At the LDA level, PtNi3Ge4 (No. 26) (uniaxially strained by +4.5% along [100]) shows a volume of 13.7 Å³/atom.
According to GGA-PBEsol, HfZrN2 (No. 59) has a volume of 11.6 Å³/atom.
According to LDA, K2TaNbO6 (No. 160) (biaxial ε_∥ = -3%, (11-20) plane) has a volume of 11.9 Å³/atom.
According to GGA-PBE, MoRu (No. 187) (biaxial ε_∥ = -1.2%, (0001) plane) has a volume of 14.5 Å³/atom.
According to GGA-PBEsol, Ga5AlAs6 (No. 156) has a volume of 22.7 Å³/atom.
At the MACE-MPA-0+D3(BJ) (machine-learned potential) level, Al2PAs (No. 8) (uniaxially strained by +1% along [100]) shows a volume of 21.5 Å³/atom.
According to GGA-PBE, HfZr2C3 (No. 164) has a volume of 12.9 Å³/atom.
At the vdW-DF-cx level, In3SbTe6 (No. 160) shows a volume of 31.5 Å³/atom.
At the rVV10 level, AlB2N3 (No. 155) shows a volume of 10.9 Å³/atom.
According to GGA-PBE, Ru3Co2Cu (No. 6) (uniaxially strained by -2% along [010]) has a volume of 12.5 Å³/atom.
When LaSi (Pnma) at ambient pressure is measured, the volume is 25.16 Å³/atom (diffraction). At the GGA-PBEsol level, FeB-type lanthanum monosilicide (at a pressure of 2 GPa) shows a volume of 24.1 Å³/atom.
At the LDA level, Na2Cl3 (R-3c) shows a volume of 21.6 Å³/atom.